Simulation summary

YSc₄N₅ (Immm)
functional: DFT (PBE)
a-axis lattice constant: 3.243 Å
b: 4.612 Å
lattice constant c: 16.26 Å
mass density: 4.627 g/cc
nearest-neighbor distance averaged over all atoms: 2.256 Å

Rb₂FBr (P4/mbm), uniaxially strained by +0.5% along [100]
functional: DFT (PBE)
lattice constant c: 3.936 Å
mass density: 3.450 g/cc
nearest-neighbor distance averaged over all atoms: 2.966 Å
shortest F–X distance (X in the first shell): 2.753 Å
distance from F to its farthest first-shell neighbor: 2.753 Å
mean strain normal to the load axis: -0.066 %

NaInSTe (I2₁2₁2₁)
functional: DFT (PBEsol)
conduction-band effective mass: 0.20 m0

InSbSeTe₂ (Imm2), +2.4% biaxial strain parallel to (001), zero out-of-plane strain
functional: DFT (PBEsol)
nearest-neighbor distance averaged over all atoms: 3.008 Å
shortest In–X distance (X in the first shell): 2.984 Å
distance from In to its farthest first-shell neighbor: 3.239 Å

GdCr₂Ge₂ (I4/mmm)
functional: DFT (PBEsol)
formation energy: -0.3 eV per atom

Al4P3As (P-4m2), +0.75% biaxial strain in the (001) plane
functional: GFN1-xTB (tight binding)
strain energy per atom: 0.722 meV atom⁻¹
mean in-plane normal stress in the tension-positive convention: 0.715 GPa

Al₅PAs₂Sb₂ (Cm)
functional: PBE+D3(BJ)
conduction-band effective mass: 0.36 m0

ZrTi₃Si₄ (Pm), strained +1.8% in shear between [100] and [010]
functional: DFT (PBE)
electronic density of states near the Fermi level (within about 0.2 eV): 0.320 states/eV per atom
strain energy per atom: 1.381 meV atom⁻¹
shear stress τ: 1.560 GPa

Mg₂Cl₃Br (P3m1)
functional: PET-OMat-S+D3(BJ) (machine-learned potential)
volume per atom: 23 A^3/atom

cubic MoO₃
functional: DFT (PBEsol)
VRH shear modulus G: 116.5 GPa
E_Hill: 298.0 GPa
C11: 575.5 GPa
C12: 48.86 GPa
C44: 62.66 GPa
ν_VRH: 0.279

GeSi3 (R3m)
functional: GW (G0W0 from PBEsol)
computed lowest direct band-gap energy E_dir: 1.633 eV

TiCu₃Al₈ (C222)
functional: DFT (PBE)
electronic density of states near the Fermi level (within about 0.4 eV): 0.408 states/eV per atom

Ta₅Hf₃C₈ (R3̄m)
functional: rev-vdW-DF2
electronic density of states near the Fermi level (within about 0.4 eV): 0.263 states/eV per atom

half-Heusler YPtSb
functional: PW91
remark: doubtful: the gap is so narrow that the bands may be crossed or inverted
computed lowest direct band-gap energy E_dir: 0.121 eV
experiment: band gap 0.16 eV (high-temperature resistivity)

CsMnCoF₅ (Imma)
functional: PBE+U
magnetic moment per atom: 0.2 μB/atom

MnRu₆Al (P4/mmm)
functional: PET-OMat-S (machine-learned potential)
formation energy: 0.0 eV per atom